Y2O3 (P-4m2)
functional: SevenNet-l3i5 (machine-learned potential)
G$_{VRH}$: 40.36 GPa
VRH Young's modulus: 108.5 GPa
elastic modulus C$_{11}$: 193.8 GPa
elastic modulus C$_{12}$: 110.1 GPa
elastic modulus C$_{13}$: 59.14 GPa
elastic modulus C$_{33}$: 203.0 GPa
experiment: Y2O3 (Ia-3): shear modulus 66.3 GPa (single crystal, 295 K, Brillouin spectroscopy), Young's modulus 175 GPa (298 K)